First-principles data

When the manganese aluminum carbide Mn₂AlC₂ (Cmmm, orthorhombic) is calculated with DFT-PBE, the mean atomic volume is 9.1 Å³ per atom.
We ran PET-OMat-S (machine-learned potential) on ordered Ge₀.₃₇₅Si₀.₆₂₅ (Cm, monoclinic) (+1.5% isotropic strain within the (100) plane) and found that its energy relative to the unstrained structure is 4.880 meV/atom and its mean in-plane stress σ_∥ (positive = tensile) is 2.289 GPa.
When the iridium cobalt silicide IrCoSi₂ (P2₁, monoclinic) is calculated with PET-OMat-S (machine-learned potential), the minimum optical phonon frequency ω_min at the Γ point (imaginary modes negative) is 87.37 cm^-1.
We ran TPSS on a sheet of SnPtS4 and found that its conduction band minimum below the vacuum level is 4.84 eV.
We ran DFT-PBE on MgSnBi₂ intermetallic (R3m, rhombohedral) (remark: doubtful) and found that its N(E) within ~0.2 eV of E_F is 0.199 states/eV per atom.
When zinc(II) selenide (P4/nmm, tetragonal) (+3% isotropic strain within the (001) plane) is calculated with PBE+D3(BJ) (remark: without LO-TO splitting), the highest phonon wavenumber at q = 0 (without LO–TO splitting) is 225 cm^-1. In experiments on unstrained ZnSe (zinc blende, F-43m), the highest zone-centre phonon is 205 cm⁻¹ (powder, 300 K, Raman scattering).
We ran DFT-r2SCAN on SiGe5N8 (Pm) (+1.5% uniaxial strain along [001]) and found that its conduction-band effective mass is 0.29 m₀.
We ran DFT-r2SCAN on ordered Cs₀.₅Na₀.₅Cl (R3̄m, rhombohedral) and found that its calculated min. direct gap is 5.290 eV.
When NiKS₆I (P312, trigonal) is calculated with MACE-MPA-0 (machine-learned potential) (remark: doubtful: it relaxed to a cell whose proportions differ from the given one's by over 8%), the minimum optical phonon frequency ω_min at the Γ point (imaginary modes negative) is -163.4 cm^-1.
We ran DFT-r2SCAN on the scandium tantalum vanadium oxide Sc₂TaVO₈ (I4̄, tetragonal) (-1.5% isotropic strain within the (001) plane) and found that its strain perpendicular to the (001) plane is 1.175 %.
We ran PBEsol+U on a sheet of CuCl2 (+3% uniaxial strain in its plane, at right angles to a shortest lattice vector) (remark: doubtful: it relaxed to a cell whose proportions differ from the given one's by over 8%) and found that its conduction band minimum below the vacuum level is 6.03 eV.
We ran PBE+D3(BJ) on TaWSe₃Te (P3m1, trigonal) ([112̄0] axis strained uniaxially by -1.6%) and found that its average strain perpendicular to the loading direction is 0.395 %.
We ran DFT (LDA) on ordered ZnS₀.₅Se₀.₅ (P3m1, trigonal) ([112̄0] axis strained uniaxially by +1%) and found that its energy relative to the unstrained structure is 0.532 meV/atom and its uniaxial stress σ (positive in tension) is 0.915 GPa.
When PbGe2SnTe5 (P3m1) is calculated with rev-vdW-DF2, the a is 4.274 Å, the lattice parameter c is 17.21 Å, the density ρ is 6.763 g/cm3, the mean nearest-neighbour distance is 2.969 Å, the minimum first-shell distance around Pb is 3.038 Å and the largest Pb–ligand distance in the first coordination shell is 3.038 Å.
When Al₃Ga₃As₂Sb₄ (Cm, monoclinic) (-1.6% isotropic strain within the (100) plane) is calculated with DFT-r2SCAN, the a is 22.13 Å, the lattice parameter b is 4.160 Å, the lattice parameter c is 6.856 Å, the density ρ is 4.877 g/cm3, the mean nearest-neighbour distance is 2.513 Å and the minimum first-shell distance around Sb is 2.611 Å.
When LiI (P63mc) (-1.5% biaxial strain in the (0001) plane) is calculated with DFT-PBEsol, the conduction-band effective mass is 0.33 m₀.
We ran vdW-DF-cx on Ag₃CuPd₂Sn₂ intermetallic (Pm, monoclinic) (remark: doubtful: it includes the strain energy of another functional's geometry) and found that its formation energy from the elements is -0.19 eV atom⁻¹.
We ran PET-OMat-S (machine-learned potential) on CoAs2 (Pa-3) and found that its mean atomic volume is 15.8 Å³ per atom. As measured, CoAs2 (P21/c) has a volume of 15.42 Å³/atom (diffraction).
We ran DFT-PBEsol on GdPtBi (F-43m) and found that its mean atomic volume is 24.9 Å³ per atom.
We ran PBEsol+D3(BJ) on 4H-zinc(II) sulfide (P6₃mc, hexagonal) and found that its calculated energy band gap is 1.91 eV. In the lab, ZnS (P63mc) shows a band gap of 3.85 eV (4H).
When WTaCN (Cm, monoclinic) is calculated with DFT-PBE, the mean atomic volume is 10.8 Å³ per atom.
When ordered Mg₀.₅Zn₀.₅O (P4̄m2, tetragonal) ((001) plane strained biaxially by +2.4%, remaining dimensions unchanged) is calculated with DFT-PBEsol, the hole effective mass (harmonic mean over directions) is 0.793 m₀, the energy relative to the unstrained structure is 11.02 meV/atom and the mean in-plane stress σ_∥ (positive = tensile) is 6.157 GPa.
We ran SevenNet-l3i5 (machine-learned potential) on the iridium nickel silicide IrNi₃Si₄ (Pm, monoclinic) and found that its mean atomic volume is 12.9 Å³ per atom.
When WMoN2 (Pmm2) is calculated with DFT-PBEsol, the mean atomic volume is 10.0 Å³ per atom.